DFT results

Task: estimate the DFT-r2SCAN result for ThPtGe (P6_3mc).
Answer: energy above competing phases -86 meV/atom and states at Fermi level 0.22 per eV per atom

Q: What does DFT-HSE06 give for LiTiPdGa (F-43m)?
A: The magnetic moment is 0.0 μB/atom.

Q: What does DFT-r2SCAN give for Na3Mg2NbO6 (C2/m)?
A: The density is 3.89 g/cm³ and the cohesive energy is 5.11 eV/atom.

Q: What does DFT-r2SCAN give for Na2AgHgF6 (P2_1/c)?
A: The density is 5.33 g/cm³, the energy above competing phases is 27 meV/atom and the cohesive energy is 3.12 eV/atom.

Task: estimate the DFT-PBE result for Ta2OsB2 (Cmmm).
Answer: formation energy -0.6 eV/atom

Q: What does r²SCAN+rVV10 give for CsNiBr3 (cesium nickel tribromide) (P6_3/mmc)?
A: The magnetic moment is 0.0 μB/atom.

Q: What does DFT-r2SCAN give for Ti3Ni2Al11 (I4/mmm)?
A: The shear modulus is 96 GPa and the Young's modulus is 229 GPa.

Q: What does DFT-r2SCAN give for SrHfO3 (strontium hafnium oxide) (Imma)?
A: The density is 7.62 g/cm³, the energy above competing phases is -46 meV/atom and the cohesive energy is 6.98 eV/atom.
When SrHfO3 (orthorhombic perovskite, Pnma) is measured, the density is 7.6 g/cm³.

Q: What does DFT-PBE give for CaNiC2 (P4_1)?
A: The theoretical least direct gap is 0.72 eV.

Task: estimate the DFT-HSE06 result for La3AgSiS7 (P6_3).
Answer: volume 23 Å³/atom
Experimentally, it has a volume of 22.67 Å³/atom (293 K, diffraction).

Task: estimate the DFT-HSE06 result for Lu4B2O9 (P1).
Answer: magnetic moment 0.0 μB/atom

Task: estimate the DFT-r2SCAN result for Sr3Ca3Mn4O14 (Cm).
Answer: largest atomic moment 2.40 μB, magnetisation 0.00 T and lead of parallel spins over the best other order -62 meV per magnetic atom

Task: estimate the DFT-r2SCAN result for Ni3O4(OH)2 (P-1).
Answer: largest atomic moment 1.61 μB, magnetisation 0.00 T and lead of parallel spins over the best other order -11 meV per magnetic atom

Q: What does DFT-r2SCAN give for Ti2TcRu (Fm-3m)?
A: The density is 8.40 g/cm³, the cohesive energy is 6.18 eV/atom and the states at Fermi level is 0.664 per eV per atom.

Q: What does DFT-PBE give for CaTiN2 (P2_1/c)?
A: The volume is 16 Å³/atom.
Measurements on CaTiN2 (Pmmn) find a volume of 13.41 Å³/atom (293 K, diffraction).

Task: estimate the DFT-r2SCAN result for TlThF5 (P-1).
Answer: formation energy -3.7 eV/atom

Task: estimate the r²SCAN+D4 result for LuO(OH) (lutetium oxide hydroxide) (P6_3mc).
Answer: formation energy -2.7 eV/atom

Q: What does G0W0@r²SCAN (with r²SCAN's spin-orbit coupling added) give for chalcopyrite lithium indium ditelluride?
A: The theoretical excess of the least direct gap over the band gap by G0W0 with spin-orbit coupling is 0.00 eV.

Task: estimate the r²SCAN+rVV10 result for RbCd2Zn2Sb3 (P4mm).
Answer: volume 29 Å³/atom

Q: What does DFT-PBE give for chalcopyrite BeSiP2?
A: The formation energy is -0.4 eV/atom.

Q: What does DFT-PBEsol give for BiZnF6 (R-3)?
A: The volume is 17 Å³/atom.

Task: estimate the DD-RSH-CAM with spin-orbit coupling result for Li2BaAs2 (I4/mmm).
Answer: theoretical excess of the least direct gap over the band gap by DD-RSH-CAM 0.25 eV

Task: estimate the r²SCAN+U result for Li3Fe2O5 (C2/m).
Answer: formation energy -1.9 eV/atom

Task: estimate the DFT-r2SCAN result for CsCu3O4 (P4/mmm).
Answer: volume 18 Å³/atom

Q: What does DFT-HSE06 give for BeGa2Te4 (I-4)?
A: The theoretical band gap is 1.6 eV.

Task: estimate the DD-r²SCANH with spin-orbit coupling result for LiIn5Se8 (P-42m).
Answer: theoretical band gap 2.0 eV

Task: estimate the r²SCAN+rVV10 result for Os3As4Te2 (Pnnm).
Answer: mass that the first step takes up as O2 4.3 %

Task: estimate the DFT-PBE result for NaAg2TaO4 (C2/c).
Answer: magnetic moment 0.0 μB/atom

Task: estimate the a learned potential, harmonic, on a structure that the potential relaxed and DFT didn't result for ZrPd2Zn (P6_3/mmc).
Answer: lowest optical phonon at Γ (negative if imaginary) by a learned potential 75 cm⁻¹, highest phonon at Γ without the LO shift by a learned potential 225 cm⁻¹, lowest phonon among the waves that double the cell (negative if imaginary) by a learned potential 41 cm⁻¹, most imaginary phonon (negative, or 0 if there is none) by a learned potential 0 cm⁻¹, top of the phonon spectrum by a learned potential 239 cm⁻¹ and mean phonon frequency by a learned potential 147 cm⁻¹

Q: What does DFT-PBE give for CeV2Si2N (P4/mmm)?
A: The shear modulus is 107.6 GPa and the Young's modulus is 265 GPa.

Q: What does HSE06+D3 give for Hg3Te2Cl2 (I213)?
A: The magnetic moment is 0.0 μB/atom.

Q: What does DFT-PBE give for Rh2Pd2AuIn6 (P4/mmm)?
A: The formation energy is -0.3 eV/atom.